Simulation summary

## TiPtTe₄ in P2/m, #10
rev-vdW-DF2 results
atomic volume: 26.6 Å^3/atom

## C12H12N2Te2 in P-1
r2SCAN+D3(BJ) results
atomic volume: 11.3 Å^3/atom
lab value: volume = 11.63 Å³/atom (93 K, diffraction)

## Ba2WAgO6 in C2/m
PBEsol results
atomic volume: 14.4 Å^3/atom

## GdAl2 in Fd-3m
MACE-MPA-0 (machine-learned potential) results
atomic volume: 20.6 Å^3/atom